Calculated properties

LDA gives Ca3NiSn3 intermetallic (#12) a cell volume per atom of 24 Å³/atom.

r2SCAN, with independent particles predicts that the cobalt ruthenium silicide Co5Ru2Si (#55) has an Im(ñ) of the film at 248 nm of 2.47 and a film refractive index at 248 nm of 1.44.

r2SCAN predicts that CsAsCl4 (P21/c) has a cell volume per atom of 33 Å³/atom.

r2SCAN+U predicts that MnAlSnO5 (Pnnm) has a cell volume per atom of 14 Å³/atom.

r2SCAN+rVV10 predicts that Ga2Mg2TeS4 (#164) has a phonon mean-free-path at a normalised accumulated thermal conductivity of 0.5 at 300 K (Peierls–Boltzmann equation, r²SCAN) of 29.9 nm and a four-phonon contribution to the total scattering rate of heat-carrying phonons at 300 K (BTE, r2SCAN) of 6.2 %.

r2SCAN predicts that Ti3PdAl4 intermetallic (#123) has a magnetization M of 0.0 μB per atom.

PBEsol predicts that Ni2SbTe (#187) has a magnetization M of 0.0 μB per atom.

HSE06 gives InCdSbTe (#160) (temperature: 300) a phonon thermal conductivity along c at 300 K from Boltzmann transport calculations with the HSE06 hybrid functional of 6.19 W m⁻¹ K⁻¹.

r2SCAN gives the strontium zinc silicide SrZnSi (#194) a shear modulus of elasticity of 44 GPa and a Young's modulus of elasticity of 103 GPa.

HSE06 gives Sr4CN4 (#62) a computed min. direct gap of 2.31 eV, a D_calc of 4.08 g/cm^3 and a decomposition energy (negative if stable) of -2 meV per atom.

r2SCAN+U predicts that PdCrSbO6 (P42nm) has a computed min. direct gap of 0.82 eV.

HSE06 gives Al2CuSe3I (#8) a computed band gap Eg of 2.4 eV.

linear response in r2SCAN predicts that the lanthanum nickel silicide LaNi2Si2 (#129) (spin-orbit: if heavy) has an electron-phonon mass enhancement parameter λ of 0.51.

r2SCAN+rVV10 predicts that SnCdSbP (#24) has an enthalpy of formation of -0.1 eV atom⁻¹.

Boltzmann equation in the hybrid HSE06 predicts that HfSiO4 (I41/amd) has an anisotropy factor κ_lat(max)/κ_lat(min) at T = 300 K from the BTE with the HSE06 hybrid functional of 1.18, a lattice thermal conductivity along the least conductive direction at 300 K (BTE, HSE06) of 18.85 W m⁻¹ K⁻¹, a HSE06 average phonon linewidth-to-frequency ratio at 300 K of 1.0 % and a HSE06 lattice thermal conductivity κ_lat at 300 K, averaged over x, y and z of 19.97 W m⁻¹ K⁻¹. Experimentally, it has a thermal conductivity of 13.3 W/(m K) (polycrystal, 97.6% dense, 303 K, laser flash and hot disk).

r2SCAN predicts that the zirconium molybdenum carbide Zr2Mo2C3 (#12) has a mean imaginary relative permittivity ε″ due to interband transitions in the 800–2500 nm range of 27.9, a mean absorption cross section per unit volume of a small sphere in water at wavelengths from 700 to 1350 nm of 5.5 μm² per μm³ and a mean absorption cross section per unit volume of a small sphere in water at wavelengths from 400 to 700 nm of 12.9 μm² per μm³.